First-principles data

When rock-salt BaS (Fm-3m) (+1% biaxial strain in the (001) plane) is calculated with PBE+D3, the calculated energy band gap is 2.33 eV. Experiment gives unstrained BaS (Fm-3m) a band gap of 3.88 eV.

We ran HSEsol on wurtzite ZnS (initially wurtzite) and found that its calculated energy band gap is 3.39 eV. In experiments on it, the band gap is 3.91 eV (2H, 2 K, gap at Gamma).

We ran PBE on ordered Sc$_{0.75}$Al$_{0.25}$N (I4/mmm) ((001) plane strained biaxially by +0.5%) and found that its calculated energy band gap is 0.34 eV.

When CaCN2 (R-3m) is calculated with GW (G₀W₀@PBE), the calculated energy band gap is 5.45 eV.

When rutile RuO$_2$ (+1.5% [110] uniaxial strain) is calculated with LDA, the calculated energy band gap is 0.00 eV. Experiment gives unstrained RuO2 (rutile, P42/mnm) a band gap of 0 eV (metallic, no gap).

We ran HSE06@PBE on CaMoO4 (I41/a) (on the lattice of SrMoO4) and found that its calculated energy band gap is 5.30 eV. Measurements on unstrained CaMoO4 (I41/a) find a band gap of 4.76 eV (single crystal, optical absorption edge).

When rock-salt CaSe (Fm-3m) (+0.75% [001] uniaxial strain) is calculated with HSE06, the calculated energy band gap is 3.03 eV. Measurements on unstrained CaSe (NaCl structure, Fm-3m) find a band gap of 3.85 eV (2 K, indirect, X-Gamma).

When ordered ScSe$_{0.25}$S$_{0.75}$ (Pm-3m) is calculated with PBEsol, the calculated energy band gap is 0.00 eV.

We ran PW91 on BN (Fmm2) and found that its calculated energy band gap is 3.46 eV. As measured, BN (phase not stated) has a band gap of 6.4 eV (300 K, indirect).

When PtRh (R-3m) is calculated with LDA, the calculated energy band gap is 0.00 eV.

When ZrGa$_2$Al (Fm-3m) (cell parameters taken from ZrCu$_2$Al) is calculated with PBEsol+SOC, the calculated energy band gap is 0.00 eV.

We ran r2SCAN on ordered Ga$_{0.5}$Sc$_{0.5}$N (R-3m) and found that its calculated energy band gap is 1.24 eV.

We ran PBE0 on zinc-blende BP ((001) plane strained biaxially by +3%) and found that its calculated energy band gap is 2.13 eV. In the lab, unstrained BP (zinc blende, F-43m) shows a band gap of 2.0 eV.

We ran SCAN on ScInGaN$_3$ (P3m1) and found that its calculated energy band gap is 2.06 eV.

We ran PBE on TiMoC (I41md) and found that its calculated energy band gap is 0.00 eV.

We ran GW (G₀W₀@PBE) on zinc-blende MgSe and found that its calculated energy band gap is 4.14 eV. Experimentally, MgSe (F-43m) has a band gap of 4.0 eV (zincblende).

When alpha-quartz SiO2 (P3121) (+1.2% uniaxial strain along [0001]) is calculated with HSE06@PBE, the calculated energy band gap is 7.64 eV. Experiment gives unstrained SiO2 (quartz, P3121) a band gap of 9.0 eV (approximate).

When ordered Sc$_{0.5}$In$_{0.5}$N (I-42d) is calculated with LDA, the calculated energy band gap is 1.99 eV.

We ran LDA (VWN) on rock-salt SrTe ((001) plane strained biaxially by +0.8%) and found that its calculated energy band gap is 1.58 eV. In the lab, unstrained SrTe (Fm-3m) shows a smallest direct gap of 3.6 eV (optical spectroscopy).

When AlN (-0.75% [11-20] uniaxial strain) is calculated with PBE+D3, the calculated energy band gap is 4.51 eV. In the lab, unstrained AlN (wurtzite, P63mc) shows a band gap of 6.1 eV (0 K).

We ran GLLB-SC on LiBC (P6$_3$/mmc) (+0.5% [1-100] uniaxial strain) and found that its calculated energy band gap is 2.01 eV.

When AuIn$_2$ (Fm-3m) (under 8 GPa) is calculated with PBEsol, the calculated energy band gap is 0.00 eV. As measured, AuIn2 (Fm-3m) at ambient pressure has a band gap of 0 eV (a metal, no gap).

When rock-salt BaSe (under 1.5 GPa) is calculated with GLLB-SC, the calculated energy band gap is 3.77 eV. Measurements on BaSe (NaCl structure, Fm-3m) at ambient pressure find a band gap of 3.42 eV (2 K, indirect, X-Gamma).

We ran PBEsol on Ca$_3$PbSe$_4$ (Pm-3m) and found that its calculated energy band gap is 1.00 eV.

We ran HSE06@PBE on cubic KTaO$_3$ (under 15 GPa) and found that its calculated energy band gap is 4.05 eV. Experiment gives KTaO3 (perovskite, Pm-3m) at ambient pressure a band gap of 3.5 eV (approximate).

When InI (Cmcm) is calculated with revPBE, the calculated energy band gap is 1.58 eV.

When TaMo$_3$N$_4$ (P-6m2) is calculated with r2SCAN, the calculated energy band gap is 0.00 eV.

We ran WC on ZrIr$_3$ (Pm-3m) (cell parameters taken from TiIr$_3$) and found that its calculated energy band gap is 0.00 eV.

We ran HSE06 on Al2PAs (P3m1) (+2.4% biaxial strain in the (11-20) plane) and found that its calculated energy band gap is 2.13 eV.

When TaTiC (P3m1) is calculated with WC, the calculated energy band gap is 0.00 eV.

We ran HSE06 on Al4P3N (P-43m) and found that its calculated energy band gap is 1.30 eV.

We ran PBE on ordered Mg$_{0.25}$Zn$_{0.75}$O (Cm) and found that its calculated energy band gap is 1.30 eV. When Mg0.25Zn0.75O (alloy, P63mc) is measured, the band gap is 3.83 eV (film, optical absorption).